* PbMnI4 (space group #166): PBE+D3(BJ) elastic constant C33 22.99 GPa, elastic constant C44 6.30 GPa, largest spin moment on one atom 4.472 μB, Poisson's ratio (Hill average) 0.280
* CrVO4-type PVO4, AFM, alternating (001) planes: LAK largest spin moment on one atom 1.845 μB [measured: PVO4 (Cmcm): ordered moment 0.8 μB (for V, at 2 K, by neutron diffraction, on a powder)]
* W3Fe (space group #166): r²SCAN net moment 0.63 μB per atom
* rhombohedral Sb2Se3 (space group R-3m): PBE+D3 (remark: without LO-TO splitting) top optical phonon 206 cm⁻¹ [measured: Sb2Se3 (orthorhombic Pbnm, Pnma): highest zone-centre phonon 213.3 cm⁻¹ (single crystal, Raman spectroscopy)]
* ordered MoSe1.5Te0.5 (space group #156): PBE+D3(BJ) hole mass (harmonic mean over directions) 1.164 m_e
* rock salt GaN: GFN1-xTB (tight binding) volume 11.0 Å³ per atom [measured: GaN (P63mc): volume 11.52 Å³/atom (diffraction)]
* ZnSnN2 (space group #160), under biaxial strain of -2% in the (0001) plane: r²SCAN volume 13.3 Å³ per atom
* ZrGeO4 (space group #13): rigid-ion Morse (force field) shear modulus (Hill average) 59.68 GPa, Young's modulus (Hill average) 163.2 GPa, Poisson's ratio (Hill average) 0.367, longitudinal speed of sound in a polycrystal 7.419 km/s, transverse speed of sound in a polycrystal 3.399 km/s, elastic Debye temperature 495.3 K